{"compound": "LuHAt2", "space_group": "P6_3/mmc", "method": "optB86b-vdW", "theoretical bandgap energy [eV]": 2.5}
{"compound": "LiFeHf2O6", "space_group": "R3", "system": "on the lattice of LiFeTi2O6", "method": "Hartree-Fock", "remark": "without LO-TO splitting", "maximum zone-center phonon frequency (no LO-TO splitting) [cm^-1]": 862}
{"compound": "Cu3AsS4", "space_group": "P-43m", "method": "DFT-LDA", "E_f [eV per atom]": -0.3, "measured": "Cu3AsS4 (Pmn21): formation enthalpy = -172.2 kJ/mol (powder, 298 K, EMF)"}
{"compound": "beryllium monosulfide (BeS)", "space_group": "P4_2/mnm", "system": "uniaxial strain ∥ [001]: -0.5%", "method": "DD-r2SCANH", "theoretical direct band gap [eV]": 5.596}
{"compound": "CuAl2Si", "space_group": "P63/mmc", "method": "HSE", "E_f [eV per atom]": 0.2}
{"compound": "TiGaSi", "space_group": "Cmcm", "method": "HSE", "volume [Å³/atom]": 15}
{"compound": "Y2PdAg", "space_group": "P4/mmm", "system": "-2% biaxial strain in the (110) plane", "method": "optB88-vdW", "remark": "doubtful", "DOS within ~0.2 eV of E_F [states/eV per atom]": 0.800, "mean Fermi velocity ⟨v_F⟩ [10⁵ m/s]": 4.582}
{"compound": "HfSn2", "space_group": "I4/mmm", "method": "r²SCAN", "E_f [eV per atom]": -0.1}